DFT results

Ti2ZrN3 (#71) by LDA → electronic DOS in a window of about ±0.4 eV centered on the Fermi energy 0.419 states/eV per atom
Si4GeC3 (#215), neutral germanium self-interstitial (Ge_i), 32-atom simulation cell by PBEsol → electronic DOS in a window of about ±0.4 eV centered on the Fermi energy 0.105 states/eV per atom
MoTaSe4 (#187), neutral selenium-on-tantalum antisite defect (Se_Ta), 24-atom simulation cell by PBE+D3(BJ) → electronic DOS in a window of about ±0.4 eV centered on the Fermi energy 0.217 states/eV per atom
NbTa3Se8 (#187), iodine-on-selenium substitution (I_Se) (site 3 of 4), doped with 4.17% iodine by PBE+D3(BJ) → electronic DOS in a window of about ±0.4 eV centered on the Fermi energy 0.522 states/eV per atom
pyrite-type PdSe2, iodine-on-selenium substitution (I_Se), on 1 of 16 sublattice sites by PBE → electronic DOS in a window of about ±0.4 eV centered on the Fermi energy 0.581 states/eV per atom
Si2CGe (#160), magnesium-on-silicon substitution (Mg_Si) (next to 1 Ge and 3 Si), on 1 of 14 sublattice sites by PBEsol+D3(BJ) → electronic DOS in a window of about ±0.4 eV centered on the Fermi energy 0.147 states/eV per atom
MoTiC (#156), neutral titanium self-interstitial (Ti_i), 27-atom simulation cell by LAK → electronic DOS in a window of about ±0.4 eV centered on the Fermi energy 0.423 states/eV per atom
NbSn2S6 (P-3m1), In substituting for Sn, 12.5% In by PBE → electronic DOS in a window of about ±0.4 eV centered on the Fermi energy 0.330 states/eV per atom
Pt3PdSi4 (#38), cobalt-on-platinum substitution (Co_Pt) (site 2 of 2), doped with 8.33% cobalt by PBE → electronic DOS in a window of about ±0.4 eV centered on the Fermi energy 0.144 states/eV per atom
PtPdSi (#189) by vdW-DF-C09 (remark: doubtful) → electronic DOS in a window of about ±0.4 eV centered on the Fermi energy 0.188 states/eV per atom
Au (Fm-3m) by r2SCAN → electronic DOS in a window of about ±0.4 eV centered on the Fermi energy 0.304 states/eV per atom, Voigt–Reuss–Hill shear modulus 18.24 GPa, VRH Young's modulus 52.64 GPa, stiffness matrix element C11 168.1 GPa, stiffness matrix element C12 146.5 GPa, stiffness matrix element C44 25.95 GPa [experiment: shear modulus 27 GPa, Young's modulus 79 GPa (fcc, 293 K, annealed), C11 191 GPa (cubic, 298 K), C12 157 GPa (fcc, single crystal, 298 K), C44 42 GPa (cubic, single crystal, 296.5 K)]
δ-MoN (#186), sulfur-on-nitrogen substitution (S_N) (site 2 of 2), on 1 of 16 sublattice sites by LDA (remark: doubtful: the average over energy may be far from the value at the Fermi level itself, and can even change the other way) → electronic DOS in a window of about ±0.4 eV centered on the Fermi energy 0.427 states/eV per atom
Sn4SSe5Te2 (#156), bismuth-on-tellurium substitution (Bi_Te) (site 1 of 2), doped with 25% bismuth by PBE+D3 → electronic DOS in a window of about ±0.4 eV centered on the Fermi energy 0.322 states/eV per atom
TiZrSi4 (#22) by r2SCAN → electronic DOS in a window of about ±0.4 eV centered on the Fermi energy 0.333 states/eV per atom
RuZrP (#62), oxygen-on-phosphorus substitution (O_P), doped with 12.5% oxygen by PBEsol → electronic DOS in a window of about ±0.4 eV centered on the Fermi energy 0.583 states/eV per atom
NbTaC (#156) by LAK → electronic DOS in a window of about ±0.4 eV centered on the Fermi energy 0.268 states/eV per atom
ZnAl2Mg5 (#38) by PBEsol → electronic DOS in a window of about ±0.4 eV centered on the Fermi energy 0.398 states/eV per atom
WVS2Se2, iron-on-tungsten substitution (Fe_W) in a sheet, doped with 16.7% iron by r2SCAN (remark: doubtful) → electronic DOS in a window of about ±0.4 eV centered on the Fermi energy 0.353 states/eV per atom
ZnNiCaP2 (#119) by r2SCAN → electronic DOS in a window of about ±0.4 eV centered on the Fermi energy 0.445 states/eV per atom
hcp Rh by PBE → electronic DOS in a window of about ±0.4 eV centered on the Fermi energy 1.717 states/eV per atom
Zr2CN (#166) by PBEsol → electronic DOS in a window of about ±0.4 eV centered on the Fermi energy 0.255 states/eV per atom
beta-AuSe, zinc-on-gold substitution (Zn_Au) (4-fold site), on 1 of 16 sublattice sites by PBE+D3(BJ) → electronic DOS in a window of about ±0.4 eV centered on the Fermi energy 0.222 states/eV per atom
γ-AlTi (#123), niobium-on-titanium substitution (Nb_Ti), on 1 of 16 sublattice sites by optB88-vdW → electronic DOS in a window of about ±0.4 eV centered on the Fermi energy 0.818 states/eV per atom
Ga3AsSb2 (#156) by LAK (remark: doubtful) → electronic DOS in a window of about ±0.4 eV centered on the Fermi energy 0.021 states/eV per atom
Si3CGe2 (#119), antimony-on-germanium substitution (Sb_Ge), doped with 10% antimony by PBEsol → electronic DOS in a window of about ±0.4 eV centered on the Fermi energy 0.168 states/eV per atom
Al4Ni3Pt (#12) by r2SCAN → electronic DOS in a window of about ±0.4 eV centered on the Fermi energy 0.376 states/eV per atom
Pd2BaPAs (#99), strontium-on-barium substitution (Sr_Ba), doped with 25% strontium by PBE (remark: doubtful) → electronic DOS in a window of about ±0.4 eV centered on the Fermi energy 0.386 states/eV per atom
Pt4MoTaSi6 (#6), neutral molybdenum-on-platinum antisite defect (Mo_Pt) (site 2 of 4), 24-atom simulation cell by PBE → electronic DOS in a window of about ±0.4 eV centered on the Fermi energy 0.406 states/eV per atom
B2 AlCo (#221), zinc-on-aluminum substitution (Zn_Al), doped with 12.5% zinc by AM05 → electronic DOS in a window of about ±0.4 eV centered on the Fermi energy 0.469 states/eV per atom
Co6NbTi (#123) by PBEsol → electronic DOS in a window of about ±0.4 eV centered on the Fermi energy 1.194 states/eV per atom
MoWN2 (#194) by PBEsol → electronic DOS in a window of about ±0.4 eV centered on the Fermi energy 0.410 states/eV per atom
Sn5Si3Ge2 (R3m) by r2SCAN → electronic DOS in a window of about ±0.4 eV centered on the Fermi energy 0.139 states/eV per atom